Simulation summary

compound & symmetry & system & method & remark & result & measured \\
\hline
HfTiGeSi3 (100) surface & C2, No. 5 & 6.5 Å thick & PBE & - & average DOS within approximately ±0.2 eV of the Fermi level 0.554 states/eV per atom & - \\
Sr2HfSnO6 & C2/m & neutral Sr vacancy, 30-atom cell & r2SCAN+D3(BJ)-ATM & - & total spin magnetic moment of the cell 1.999 μB; largest local spin magnetic moment μ_spin 0.187 μB & - \\
cadmium silicon arsenide & R3m, No. 160 & neutral vacant Si site, 28 atoms per supercell & PBEsol & - & mean outward displacement of first-shell atoms from the defect site -0.470 Å; greatest distance moved by any host atom 2.048 Å & - \\
GeSi5N8 & R-3m, No. 166 & Sb on the Ge site, 1/4 substitution & LDA & doubtful & total spin magnetic moment of the cell 0.269 μB; largest local spin magnetic moment μ_spin 0.017 μB & - \\
Hf3ZrN4 & Pm-3m & - & PET-OMat-S (machine-learned potential) & - & cell volume per atom 12 Å3/atom & - \\
WSSe & P-3m1, No. 164 & two-dimensional structure, 3-layer & LDA & - & cleavage energy Ecl 0.2 J m⁻² & - \\
Sc3AlN4 & C2/m, No. 12 & neutral vacant Sc site (site 1 of 2), 32 atoms per supercell & PBEsol & - & mean outward displacement of first-shell atoms from the defect site 0.136 Å; greatest distance moved by any host atom 0.195 Å & - \\
zirconium trialuminide & C2/m, No. 12 & Zn on the Al site (site 3 of 3), 1/24 substitution & PBE & - & substitution energy 0.2 eV & - \\
AuSbTe2 & R3m & Pb substituting for Au, 1 in 7 & PBE+D3(BJ) & - & a-axis length 4.172 Å; c-axis lattice parameter 21.68 Å; average distance from the dopant site to its 6 nearest neighbors 3.086 Å; volumetric strain based on volume per atom 2.623 % & - \\
InGaAlAs3 (11-20) surface & P3m1, No. 156 & 6.2 Å thick & PET-MAD-S 1.6+D3(BJ) (machine-learned potential) & - & E_surf 0.8 J m⁻² & - \\
GeSi2C2Sn & I-4m2 & - & rSCAN & - & average DOS within approximately ±0.4 eV of the Fermi level 0.090 states/eV per atom & - \\
W3MoSi8 & Cmmm, No. 65 & - & PET-MAD-S 1.6 (machine-learned potential) & - & Hill-averaged shear modulus GH 175.1 GPa; VRH-averaged elastic modulus E 406.7 GPa & - \\
boron nitride (110) surface & F-43m, No. 216 & 6.4 Å thick & PW91 & - & CBM depth below vacuum 4.3 eV & BN (cubic, F-43m): electron affinity -0.3 eV \\
Ag6AlSb & Pmm2, No. 25 & - & PBEsol & - & a-axis length 4.663 Å; unit-cell parameter b 5.954 Å; c-axis lattice parameter 5.029 Å; density ρ 9.467 g/cc; average nearest-neighbor distance 2.849 Å; average distance from Al to its 12 nearest neighbors 2.882 Å & - \\
MgHgSeTe (11-20) surface & P3m1, No. 156 & 4.4 Å thick & PBEsol & - & CBM depth below vacuum 3.8 eV & - \\
Si2CGe & P3m1, No. 156 & B on the Si site (4-fold site), 1/18 substitution & PBEsol & doubtful & average DOS within approximately ±0.4 eV of the Fermi level 0.210 states/eV per atom & - \\
Hf2ZrN4 & Fd-3m & - & PBE & doubtful: it includes the strain energy of another functional's geometry & ΔE_mix vs. Fd-3m Hf3N4 and Fd-3m Zr3N4 -13.29 meV per atom & - \\
LiO4I & I41/a, No. 88 & two-dimensional structure, 2-layer & PBE+D3(BJ) & - & cleavage energy Ecl 0.4 J m⁻² & - \\
In2PSb & P3m1, No. 156 & neutral vacant Sb site (site 2 of 2), relative to the pure elements, supercell of 32 atoms & r²SCAN & doubtful & defect formation energy 2.0 eV & - \\
InGaAsSb (11-20) surface & P3m1, No. 156 & 8.7 Å thick & LAK & - & ionization potential 5.1 eV & - \\
PdSn & Pnma & - & r²SCAN & - & formation energy per atom -0.5 eV per atom & - \\
rutile vanadium dioxide (100) surface & - & 6.9 Å thick & PBEsol & doubtful & WF 5.6 eV & VO2 (P21/c): work function 4.81 eV \\
triiron silicide (110) surface & Fm-3m, No. 225 & 4.0 Å thick & PBE & - & WF 4.7 eV & - \\
Ti4O5 & I4/m & F substituting for O (5-fold site), 1 in 20 & r²SCAN & - & substitution energy 1.3 eV & - \\
orthorhombic perovskite SZO (001) surface & Pnma, No. 62 & 8.7 Å thick & RPBE & - & CBM depth below vacuum 1.8 eV & - \\
Cd2SeTe (11-20) surface & R3m, No. 160 & 4.5 Å thick & vdW-DF & - & ionization potential 5.6 eV & - \\
tetradymite-type Sb2SeTe2 & R-3m, No. 166 & I on the Se site, 25% I doping & PBE+D3(BJ) & - & a-axis length 4.263 Å; c-axis lattice parameter 29.11 Å; average distance from the dopant site to its 6 nearest neighbors 3.206 Å; volumetric strain based on volume per atom 2.935 % & - \\
beta-silicon nitride & P63/m, No. 176 & Ga on the Si site, 1/12 substitution & PBEsol & - & theoretical largest spacing between adjacent energy levels near the Fermi level 4.124 eV; theoretical E_gap (HOMO-LUMO) 0.000 eV & undoped Si3N4 (amorphous): band gap 5.0 eV (298 K) \\
orthorhombic tin monoselenide & Pnma, No. 62 & two-dimensional structure, 4-layer & LDA & - & ionization potential 4.6 eV & SnSe (orthorhombic (GeS-type, Pnma)): ionisation energy 4.92 eV ((100) face, XPS secondary cut-off) \\
γ-In2S3 & P-3m1 & sheet, 1 layer & PET-OMAD-S+D3(BJ) (machine-learned potential) & - & cleavage energy Ecl 0.5 J m⁻² & - \\
MoW3Pt6Au6 & I4mm & - & MACE-MPA-0 (machine-learned potential) & - & cell volume per atom 17 Å3/atom & - \\
InGa3As4 & Amm2, No. 38 & neutral vacant As site (next to 4 Ga), relative to the pure elements, supercell of 32 atoms & r²SCAN & - & defect formation energy 3.8 eV & - \\